Calculated properties

When AgSO4 (I-4) is calculated with MACE-MPA-0 (machine-learned potential) (remark: doubtful: it relaxed to a cell whose proportions differ from the given one's by over 8%), the shear modulus (Hill average) is 11.59 GPa, the Young's modulus (Hill average) is 28.02 GPa, the elastic constant C11 is 51.61 GPa, the elastic constant C12 is -4.40 GPa, the elastic constant C13 is 12.43 GPa and the elastic constant C33 is 14.94 GPa. When W3Mo4 (Fmm2) (+1.6% uniaxial strain along [001], other dimensions held) is calculated with DFT (r2SCAN), the density of states within about 0.2 eV of the Fermi level is 0.525 states/eV per atom, the energy relative to the unstrained cell is 5.479 meV/atom and the uniaxial stress, positive in tension is 7.095 GPa. We ran DFT (r2SCAN) on SrCoInO6 (P-31c) (remark: doubtful: two programs disagree under PBEsol) and found that its net magnetic moment is 0.44 μB/atom. We ran DFT-PBEsol on molybdenum diarsenide (#36) (under 6 GPa) and found that its volume is 16.1 Å³/atom. In the lab, MoAs2 (C2) at ambient pressure shows a volume of 16.77 Å³/atom (diffraction). We ran DFT (r2SCAN) on MoCo4Ga3 intermetallic (#123) and found that its volume is 11.8 Å³/atom. When Ta5WMo4 (P4/mmm) is calculated with DFT (r2SCAN), the formation energy is -0.17 eV/atom. We ran HSE06+BSE on ZrSnSi2O8 (#82) (-3% biaxial strain parallel to (001)) and found that its binding energy of the lowest direct exciton is 0.619 eV, its energy of the lowest bright exciton is 4.513 eV, its onset of strong absorption (10 per μm) is 4.423 eV, its reflectance at 589 nm is 11.51 % and its refractive index at 589 nm is 2.027. When Ti2RuC (P63/mmc) is calculated with hybrid DFT (HSE06), the bulk modulus is 228 GPa. We ran hybrid DFT (HSE06) on AuRhGeS4 (Imma) (-2.25% biaxial strain in the (100) plane, other dimensions held) and found that its computed smallest direct gap is 1.590 eV and its mean in-plane stress, positive in tension is -6.323 GPa. We ran DFT (r2SCAN) on disilver oxide (#166) (under biaxial strain of +3.6% in the (0001) plane, other dimensions fixed) and found that its computed band gap is 0.00 eV. Measurements on unstrained Ag2O (Pn-3m) find a band gap of 1.46 eV. We ran HSE06+D3(BJ) on IFCl2 (#2) and found that its computed smallest direct gap is 3.050 eV, its hole mass (harmonic mean over directions) is 2.743 m_e, its shear modulus (Hill average) is 4.60 GPa, its Young's modulus (Hill average) is 11.93 GPa and its Poisson's ratio (Hill average) is 0.297. When IrPdSi2 (Pmc21) is calculated with DFT (r2SCAN) (remark: doubtful: the average over energy may be far from the value at the Fermi level itself, and can even change the other way), the density of states within about 0.2 eV of the Fermi level is 0.204 states/eV per atom.